triclinic C4H4Cl2 (P-1), at 6 GPa by PET-OMAD-S+D3(BJ) (machine-learned potential) -> mean atomic volume 9.6 Å³ per atom
WN2 (R-3m) by r2SCAN+SOC -> mean atomic volume 9.8 Å³ per atom
SnO (Cmce), at 4 GPa by mBEEF -> calculated minimum direct band gap 1.742 eV; vs expt.: SnO (P4/nmm) at ambient pressure: smallest direct gap 2.27 eV
carbon dioxide phase III, at 2 GPa by r2SCAN+rVV10 -> average electron effective mass 1.28 m_0
tetragonal MnFe3S4 (manganese iron sulfide) (P-42m), on the lattice of MnFe3Se4 by DFT-PBEsol -> magnetic moment per atom 0.15 Bohr magnetons per atom
K2NiF4-type calcium orthogermanate, -0.75% biaxial strain in the (001) plane by B1WC -> calculated minimum direct band gap 5.437 eV
tetragonal barium chromate (I4_1/a), -1% uniaxial strain along [100] by DFT-r2SCAN -> c-axis lattice parameter 13.25 Å, density ρ 4.467 g cm⁻³, mean nearest-neighbour distance 1.840 Å, shortest Cr–neighbor distance in the first coordination shell 1.655 Å, longest Cr–neighbour distance in the first coordination sphere 1.658 Å, average lateral strain 0.435 %; vs expt.: unstrained BaCrO4 (Pnma): density 4.5 g/cm³ (288 K, printed as specific gravity)
trigonal W2Ru7Ni intermetallic (P3m1) by DFT-HSE06 -> formation energy 0.12 eV atom⁻¹
orthorhombic Ta3ZnN (tantalum zinc nitride) (Cmcm) by DFT-r2SCAN -> formation energy -0.62 eV atom⁻¹
triclinic CuMnO2 (copper manganese oxide) (P-1), -1% uniaxial strain along [100] by DFT-r2SCAN -> mean atomic volume 11.4 Å³ per atom; vs expt.: unstrained CuMnO2 (C2/m): volume 11.38 Å³/atom (diffraction)
monoclinic CeAs5 (cerium arsenide) (P2_1/m), at 4.5 GPa by HISS -> magnetic moment per atom 0.17 Bohr magnetons per atom
tetragonal PdPtAgZn intermetallic (I4/mmm) by DFT-PBEsol -> mean atomic volume 14.7 Å³ per atom
α-tin monosulfide (Pnma), -1.6% biaxial strain in the (001) plane by DFT-PBEsol (remark: doubtful: it relaxed to a cell whose proportions differ from the given one's by over 8%) -> mean atomic volume 23.3 Å³ per atom; vs expt.: unstrained SnS (Pnma): volume 24.54 Å³/atom (diffraction)
tetragonal KSrP (potassium strontium phosphide) (P4/nmm) by DFT-r2SCAN -> mean atomic volume 36.0 Å³ per atom
orthorhombic Cd2Mg2RbKCs2Sb4 (Fmm2), -1.2% uniaxial strain along [100] by PET-OMAD-S (machine-learned potential) -> strain-induced change in total energy 0.577 meV/atom, uniaxial tensile stress (negative in compression) -0.461 GPa
PdNi3Au3In5 (P3m1) by PBEsol+DMFT -> largest screened d-shell local moment in the paramagnetic phase 0.082 μB, largest unscreened (instantaneous) d-shell local moment 0.982 μB, quasiparticle mass enhancement factor m*/mb 1.241